First-principles data

PET-OMat-S (machine-learned potential) predicts that LaRhAs (I41md) (+3% uniaxial strain along [110]) has a volume of 22.5 Å³/atom. As measured, unstrained LaRhAs (I41md) has a volume of 21.84 Å³/atom (diffraction).

MACE-MPA-0 (machine-learned potential) predicts that Sr4Fe4O11 (Cmmm) (uniaxial strain ∥ [001]: -3%, transverse dimensions constant) has an energy relative to the unstrained cell of 9.809 meV/atom and a uniaxial stress, positive in tension of -8.357 GPa.

CHGNet 0.3.0 (machine-learned potential) predicts that SrCaZrVO6 (Pmmm) has a volume of 13.1 Å³/atom.

DFT (r2SCAN) gives cubic BaTiO3 (biaxial ε∥ = +1.5%, (001) plane) (remark: doubtful) a hole mass (harmonic mean over directions) of 1.148 m_e.

GW (G₀W₀@PBE) gives Sc2O3 (R3m) a computed smallest direct gap of 5.475 eV. Experimentally, Sc2O3 (Ia-3) has a band gap of 6.3 eV.

DFT (PBEsol) gives HfWO4 (Pc) (4 GPa) a volume of 10.6 Å³/atom.

DFT (PBEsol) predicts that ScInAl2O6 (R3) (remark: doubtful) has a hole mass (harmonic mean over directions) of 1.706 m_e.

DFT (PBEsol) gives HgCdSeTe (R3m) (keeping the HgZnSeTe lattice) (remark: without LO-TO splitting) a highest zone-center phonon frequency of 196 cm-1.

PBE+D3 predicts that Cd2Zn3S3Se2 (R3m) (on the lattice of Mg2Zn3S3Se2) has a computed smallest direct gap of 0.958 eV.

DFT (PBE) predicts that VWO5 (Pmm2) (biaxial ε∥ = +1.5%, (001) plane) has a lattice constant a of 3.899 Å, a lattice constant b of 12.48 Å, a lattice constant c of 3.816 Å, a density of 5.630 g/cm³, a mean distance to the nearest neighbour of 1.843 Å and a shortest distance from V to its first shell of neighbours of 1.640 Å.

DFT (PBEsol) predicts that a 2D sheet of HfPtS4 (strained +1.5% along both in-plane axes) has an electron affinity of 5.24 eV.

DFT (r2SCAN) predicts that Ge2SiN4 (Cc) (under +1.12% shear between [010] and [001]) has a mean distance to the nearest neighbour of 1.779 Å, a shortest distance from N to its first shell of neighbours of 1.741 Å and a longest distance from N to its first shell of neighbours of 1.875 Å.

PET-OMat-S (machine-learned potential) gives ordered TiSi0.75Ge0.25 (Pmmm) (biaxial ε∥ = +2%, (010) plane) an energy relative to the unstrained cell of 6.067 meV/atom and a mean in-plane stress, positive in tension of 2.760 GPa.

DFT-LDA predicts that YSc2In2N5 (Imm2) (biaxial ε∥ = -2%, (001) plane) (remark: doubtful) has a static dielectric constant of 45.1.

DFT (PBEsol) gives BiScO3 (Pnma) (-3% [100] uniaxial strain) a longest distance from Sc to its first shell of neighbours of 2.122 Å and a mean transverse strain of 1.014 %.

PBE+D3(BJ) predicts that W2Mo2S5Se3 (P3m1) (biaxial ε∥ = -3%, (0001) plane) has a lattice constant a of 3.102 Å, a lattice constant c of 24.95 Å, a density of 7.643 g/cm³, a mean distance to the nearest neighbour of 2.430 Å, a shortest distance from S to its first shell of neighbours of 2.389 Å and a longest distance from S to its first shell of neighbours of 2.391 Å.

PET-OMat-S (machine-learned potential) predicts that Fe5Co6Pt2Ni (P4mm) has a shear modulus (Hill average) of 70.43 GPa, a Young's modulus (Hill average) of 187.2 GPa, an elastic constant C11 of 233.1 GPa, an elastic constant C12 of 148.2 GPa, an elastic constant C13 of 166.3 GPa and an elastic constant C33 of 215.6 GPa.

DFT (PBE) predicts that TiMo (Cmmm) has a bulk modulus of 176 GPa.

DFT (PBE) gives ordered Sc0.8In0.2N (R-3m) (biaxial ε∥ = -0.75%, (10-10) plane) (remark: doubtful: the result may have an error that comes from the set-up or the analysis) a mean electron effective mass of 0.38 m_e.

DFT (r2SCAN) gives AgInAsCl (P3m1) (+1% biaxial strain in the (0001) plane) a computed band gap of 0.71 eV.

PET-OMAD-S (machine-learned potential) predicts that CdSb (Pbca) (biaxial ε∥ = -3%, (010) plane) has a volume of 27.3 Å³/atom. Measurements on unstrained CdSb (Pbca) find a volume of 28.46 Å³/atom (diffraction).

RPBE predicts that FeVO4 (Cmcm) (+2.25% shear strain between [001] and [010]) (remark: not the ground state) has a largest spin moment on one atom of 3.985 μB. As measured, unstrained FeVO4 (P-1) has an ordered moment of 4.51 μB (for Fe, the largest of three sites, along the ellipse's major axis, at 2 K, by neutron diffraction).

rev-vdW-DF2 gives ZnCdPbO3 (P4mm) a volume of 16.4 Å³/atom.

DFT-LDA gives zinc-blende Sn0.5Ge0.5 a formation energy of 0.03 eV/atom.

DFT (PBEsol) predicts that Zn2Hg2SeSTe2 (Pmm2) has a density of 6.822 g/cm³, a mean distance to the nearest neighbour of 2.516 Å, a lattice constant a of 4.213 Å, a lattice constant b of 8.581 Å, a lattice constant c of 6.047 Å and a mean distance from the Zn site to its 4 nearest neighbours of 2.528 Å.

DFT (PBEsol) predicts that TaTiRu2 (P4/mmm) (biaxial ε∥ = -3%, (100) plane) has a volume of 14.5 Å³/atom.

DFT (PBEsol) gives CdZnTi2O6 (R3) (biaxial ε∥ = +1%, (0001) plane) (remark: doubtful) a hole mass (harmonic mean over directions) of 1.839 m_e.

DFT (PBEsol) predicts that MnFe2 (Fmmm) (+4.5% shear strain between [001] and [100]) has a density of states within about 0.2 eV of the Fermi level of 1.197 states/eV per atom, a mean Fermi velocity of 2.890 10⁵ m/s, a spin polarisation near the Fermi level of 48.88 % and a largest spin moment on one atom of 2.184 μB.

DFT (PBEsol) predicts that SrZrRu6Si4 (P6/mmm) (2 GPa) has a density of states within about 0.4 eV of the Fermi level of 0.825 states/eV per atom.

PET-OMat-S (machine-learned potential) gives Pb2SnS2Te (Immm) ((001) in-plane biaxial strain of -4.5%, no out-of-plane cell relaxation) an energy relative to the unstrained cell of 39.52 meV/atom and a mean in-plane stress, positive in tension of -5.384 GPa.

DFT (PBEsol) predicts that ilmenite-type NaBiO3 (under +1.8% shear between [11-20] and [1-100]) has a mean electron effective mass of 0.35 m_e.

DFT (PBE) predicts that ordered W0.5Mo0.5 (Cmme) (biaxial ε∥ = -1%, (010) plane) has a longest distance from Mo to its first shell of neighbours of 2.755 Å and a strain normal to the (010) plane of 0.899 %.